DFT results

We ran DFT-HSE06 on Ba₂SrCaS₄ in P2/m, No. 10 (uniaxial [100] strain of +0.75%) and found that its average volume per atom is 29 Å³/atom. When Co₂PtAl₃ in P4/mmm, No. 123 is calculated with DFT (LDA), the average volume per atom is 12 Å³/atom. We ran DFT (LDA) on CaBiS₃ in C2/m, No. 12 and found that its average volume per atom is 26 Å³/atom. We ran PET-OMAD-S (machine-learned potential) on Ga₂Al₂BP₅ in R3m, No. 160 and found that its average volume per atom is 18 Å³/atom. We ran DFT-r2SCAN on V₅Ru in Cmmm, No. 65 and found that its average volume per atom is 13 Å³/atom. We ran DFT (LDA) on NaIn₃P₂Te₂ in P-4m2, No. 115 ((001) biaxial strain, ε = -3%) and found that its average volume per atom is 29 Å³/atom. We ran DFT-r2SCAN on RbSrCO₃F in P-6m2, No. 187 and found that its average volume per atom is 17 Å³/atom. Experiment gives RbSrCO3F (P-6m2) a volume of 16.65 Å³/atom (293 K, diffraction). We ran HSE06+D3(BJ) on NbTeS in P2/m and found that its average volume per atom is 21 Å³/atom. We ran DFT-r2SCAN on half-Heusler LiCdP in F-43m, No. 216 and found that its average volume per atom is 19 Å³/atom. When Ba₂CrSbO₆ in Fm-3m, No. 225 ((111) biaxial strain, ε = +0.75%) is calculated with DFT-HSE06, the average volume per atom is 13 Å³/atom. We ran DFT-r2SCAN on TaB in Cmcm and found that its average volume per atom is 11 Å³/atom. When TaB (Cmcm) is measured, the volume is 11.21 Å³/atom (diffraction). We ran optB86b-vdW on Tl2Se in P-3m1 and found that its average volume per atom is 32 Å³/atom. When ZnCdSn2P2As2 in C2 (+1% uniaxial strain along [001]) is calculated with DFT-HSE06, the average volume per atom is 26 Å³/atom. When SrO₂ in Cmcm, No. 63 (uniaxial [100] strain of -3%) is calculated with r2SCAN+D4, the average volume per atom is 17 Å³/atom. When unstrained SrO2 (I4/mmm) is measured, the volume is 13.76 Å³/atom (diffraction). When Cs₄ZnSb₂ in R-3m, No. 166 is calculated with r2SCAN+SOC, the average volume per atom is 53 Å³/atom. We ran vdW-DF3-opt2 on CsCl-type ScRu and found that its average volume per atom is 16 Å³/atom. In experiments on ScRu (Pm-3m), the volume is 16.43 Å³/atom (diffraction). When Ga₄SnSb₂Te in I-42m, No. 121 is calculated with DFT-r2SCAN, the average volume per atom is 29 Å³/atom. When MgNi₂Al in P4/mmm, No. 123 (uniaxial [110] strain of +2.25%) is calculated with MACE-MPA-0 (machine-learned potential), the average volume per atom is 13 Å³/atom. When Nb₂Ni₃Co in R-3m, No. 166 (P = 10 GPa) is calculated with DFT-r2SCAN, the average volume per atom is 12 Å³/atom. We ran SevenNet-0 (machine-learned potential) on ZnHg3Te4 in R3m and found that its average volume per atom is 35 Å³/atom. We ran DFT (LDA) on Na5Li3O4 in P-43m and found that its average volume per atom is 11 Å³/atom. We ran DFT-HSE06 on TiVB4 in Immm and found that its average volume per atom is 8 Å³/atom. When SiO₂ in I-4, No. 82 is calculated with rigid-ion Morse (force field) (remark: doubtful), the average volume per atom is 16 Å³/atom. As measured, SiO2 (P3221) has a volume of 12.56 Å³/atom (diffraction). We ran DFT-r2SCAN on NbAl₂ in P6/mmm, No. 191 and found that its average volume per atom is 16 Å³/atom. When CaO₂ in Cmcm, No. 63 is calculated with DFT-HSE06, the average volume per atom is 14 Å³/atom. We ran DFT-HSE06 on Sr₂As₂O₂S₃ in C2/m, No. 12 and found that its average volume per atom is 20 Å³/atom. We ran PET-OMat-S+D3(BJ) (machine-learned potential) on In₃Ga₃Sb₅P in Cm, No. 8 and found that its average volume per atom is 30 Å³/atom. When BaCdPt₂Ga in I-4m2, No. 119 is calculated with r2SCAN+D3(BJ)-ATM, the average volume per atom is 22 Å³/atom. When ZrTi₂Te₆ in P-31m, No. 162 is calculated with BEEF-vdW, the average volume per atom is 30 Å³/atom. When Hf₅S₂Se₆Te₂ in P3m1, No. 156 is calculated with r2SCAN+rVV10, the average volume per atom is 26 Å³/atom. We ran r2SCAN+D3(BJ) on KNa₂VO₄ in I-42m, No. 121 (P = 7.5 GPa) and found that its average volume per atom is 13 Å³/atom. When rhombohedral Bi₂Se₃ in R-3m, No. 166 (uniaxial [11-20] strain of -1.2%) is calculated with DFT (LDA), the average volume per atom is 27 Å³/atom. In the lab, unstrained Bi2Se3 (R-3m) shows a volume of 28.38 Å³/atom (diffraction).